- B2 ScCd in Pm-3m: DFT-r2SCAN electron-phonon coupling strength λ 0.245, average distance an electron travels between collisions at 300 K 6.742 nm
- cubic Laves phase CaPd<sub>2</sub>: DFT-r2SCAN (remark: doubtful) electron-phonon coupling strength λ 0.288, average distance an electron travels between collisions at 300 K 8.563 nm
- cubic ZrMo in Pm-3m: DFT-PBEsol (remark: doubtful) electron-phonon coupling strength λ 2.328, average distance an electron travels between collisions at 300 K 1.554 nm
- C15 YIr<sub>2</sub>: DFT-r2SCAN electron-phonon coupling strength λ 0.341, average distance an electron travels between collisions at 300 K 3.831 nm
- fcc Cu, at p = 4.5 GPa: DFT-r2SCAN electron-phonon coupling strength λ 0.118, average distance an electron travels between collisions at 300 K 42.23 nm; vs lab value: Cu (Fm-3m) at ambient pressure: electron–phonon coupling constant = 0.08 (femtosecond pump-probe reflectivity)
- AuCu3-type ScIn<sub>3</sub> in Pm-3m: DFT-PBEsol electron-phonon coupling strength λ 0.511, average distance an electron travels between collisions at 300 K 8.505 nm
- cubic Al in Fm-3m, ε = +1% along [110], all other strain components zero: DFT-r2SCAN electron-phonon coupling strength λ 0.388, average distance an electron travels between collisions at 300 K 26.12 nm; vs lab value: unstrained Al (Fm-3m): electron–phonon coupling constant = 0.42 (inversion of superconducting tunnelling spectra)
- cubic NbC: DFT-PBEsol electron-phonon coupling strength λ 0.803, average distance an electron travels between collisions at 300 K 4.093 nm; vs lab value: electron–phonon coupling constant = 0.848 (rocksalt, single crystal, by McMillan's formula, resistivity and susceptibility with McMillan equation)
- B2 CaCd in Pm-3m: DFT-r2SCAN electron-phonon coupling strength λ 0.354, average distance an electron travels between collisions at 300 K 10.02 nm
- rock-salt HfN in Fm-3m, -3.6% biaxial strain in the (110) plane, other dimensions held: DFT-PBEsol electron-phonon coupling strength λ 0.621, average distance an electron travels between collisions at 300 K 7.805 nm
- A15 Mo3Al in Pm-3n, at 3 GPa: DFT-PBEsol electron-phonon coupling strength λ 0.283, average distance an electron travels between collisions at 300 K 8.461 nm
- rock-salt TaC in Fm-3m: DFT-r2SCAN electron-phonon coupling strength λ 0.976, average distance an electron travels between collisions at 300 K 3.643 nm; vs lab value: electron–phonon coupling constant = 0.62
- cubic Pt in Fm-3m: DFT-r2SCAN electron-phonon coupling strength λ 0.699, average distance an electron travels between collisions at 300 K 5.050 nm; vs lab value: electron–phonon coupling constant = 0.6 (empirical, from tunnelling, Tc and specific heat)
- tetragonal Ba in I4/mmm: DFT-r2SCAN electron-phonon coupling strength λ 0.216, average distance an electron travels between collisions at 300 K 14.02 nm
- rock-salt TiC in Fm-3m: DFT-r2SCAN electron-phonon coupling strength λ 0.207, average distance an electron travels between collisions at 300 K 23.22 nm
- rock-salt HfC in Fm-3m: DFT-r2SCAN electron-phonon coupling strength λ 0.189, average distance an electron travels between collisions at 300 K 24.82 nm
- infinite-layer CaCuO<sub>2</sub>, (100) plane strained biaxially by +2%: DFT-r2SCAN electron-phonon coupling strength λ 0.123, average distance an electron travels between collisions at 300 K 27.31 nm
- Pd in Fm-3m: DFT-r2SCAN electron-phonon coupling strength λ 0.394, average distance an electron travels between collisions at 300 K 7.821 nm
- B2 YZn in Pm-3m: DFT-PBEsol electron-phonon coupling strength λ 0.781, average distance an electron travels between collisions at 300 K 1.961 nm
- AlB2-type ScB<sub>2</sub>, (10-10) plane strained biaxially by -0.8%: DFT-r2SCAN electron-phonon coupling strength λ 0.313, average distance an electron travels between collisions at 300 K 14.11 nm
- purple plague (AuAl<sub>2</sub>): DFT-r2SCAN electron-phonon coupling strength λ 0.352, average distance an electron travels between collisions at 300 K 18.35 nm
- B2 YAu: DFT-PBEsol (remark: doubtful) electron-phonon coupling strength λ 0.650, average distance an electron travels between collisions at 300 K 4.447 nm
- tetragonal In in I4/mmm, strained +3% in shear between [001] and [100]: DFT-PBEsol (remark: doubtful) electron-phonon coupling strength λ 0.928, average distance an electron travels between collisions at 300 K 9.502 nm; vs lab value: unstrained In (fct, I4/mmm): electron–phonon coupling constant = 0.834 (tunnelling spectroscopy)
- B2 RuAl in Pm-3m: DFT-PBEsol electron-phonon coupling strength λ 0.369, average distance an electron travels between collisions at 300 K 8.787 nm